Calculated properties

Cs4PbSF4 (Cm) | HSE06 | calculated least direct gap 1.86 eV
CaCuGa3 (I4mm) | r2SCAN | volume 18.3 Å³ per atom
TiBH (R-3m) | phonons alone in r2SCAN, at 300 K | mean free path of electrons at 300 K in r2SCAN 24.5 nm
TaI5 (Pnma) | rev-vdW-DF2 | formation energy -0.44 eV per atom; vs experiment: TaI5 (phase not stated): formation enthalpy = -79.7 kcal/mol (298 K)
SrMgPd (P4/nmm) | r2SCAN | magnetic moment 0.00 μB per atom
Li4CuCl5 (R3m) | r2SCAN+rVV10 | holes' distance to the next band at their edge 0.00 eV | electrons' least distance to the next band, among the states near their edge 1.27 eV | holes' least distance to the next band, among the states near their edge 0.00 eV | distance from the electrons' edge to the other spin's 0.00 eV | distance from the holes' edge to the other spin's 0.00 eV
LiSrBr3 (Cmcm) | r2SCAN | magnetic moment 0.00 μB per atom
TaRh2B2 (P31) | PET-MAD, in a cluster expansion on structures that the potential relaxed and DFT didn't (remark: or higher) | temperature of full disorder by a learned potential's cluster expansion 4000 K
CsRh2PbBi (I4mm) | r2SCAN | formation energy -0.27 eV per atom
CuI (Cmme) | r2SCAN+D4 | calculated least direct gap 2.08 eV; vs experiment: CuI (F-43m): band gap = 2.95 eV
HgSiF6 (R-3) | r2SCAN (remark: without LO-TO splitting) | highest zone-center phonon 697 cm⁻¹
ScGeS3 (P-31m) | r2SCAN+rVV10 | density 3.23 g/cm³ | energy above competing phases 56 meV/atom | cohesive energy 4.73 eV/atom
Cs3CuTiSe4 (P2/c) | r2SCAN | magnetic moment 0.00 μB per atom
ErMgGa (P-62m) | r2SCAN, at 300 K with vibrations | volume at 300 K with vibrations by r2SCAN 22.07 Å³ per atom
Zr2SnO6 (C2/m) | r2SCAN+rVV10 | volume 12.4 Å³ per atom
Li2NiH2 (I4/mmm) | r2SCAN | formation energy -0.28 eV per atom